DFT results

* MoNbS₄ (Cm, monoclinic): PBE+D3(BJ) lattice constant a 11.89 Å, lattice constant b 3.226 Å, lattice constant c 11.19 Å, density 4.966 g/cm³, mean distance to the nearest neighbour 2.421 Å, β of the conventional cell 99.06 °
* ZnCd₃SSe₃ (010) (Cm, monoclinic), slab thickness = 6.2 Å: GGA-PBEsol surface energy 0.33 J/m²
* AlInY₆N₈ (C2/m, monoclinic), neutral Y-site vacancy (site 3 of 3), 32 atoms per supercell: r²SCAN (remark: doubtful: the moment doesn't fit the electron count, so bands are partly filled on this k-mesh) net spin moment of the cell 2.863 μB, largest spin moment on one atom 0.320 μB
* Cd₂SnPb₂S₅ (R3m, rhombohedral): GGA-PBEsol lattice constant a 4.021 Å, lattice constant c 48.91 Å, density 6.679 g/cm³, mean distance to the nearest neighbour 2.797 Å, shortest distance between two atoms 2.730 Å
* HfNbTe₄ (P6̄m2, hexagonal), neutral Hf-on-Nb antisite defect, 24-atom supercell, referenced to the pure elements: MACE-MPA-0 (machine-learned potential) (remark: doubtful: it includes the strain energy of another functional's geometry) defect formation energy -0.80 eV
* Zn₂CdMgTe₄ (010) (Cm, monoclinic), slab thickness = 11.0 Å: LAK calculated band gap 2.36 eV
* double perovskite WMgBa₂O₆ (Fm3̄m, cubic): GGA-PBEsol lattice constant a 8.072 Å [experimental value: a = 8.101 Å (single crystal, 100 K, single-crystal X-ray diffraction)]
* hexagonal-diamond Ge (0001) (P6₃/mmc, hexagonal), H-capped slab of thickness 6.7 Å: rSCAN electron affinity 4.11 eV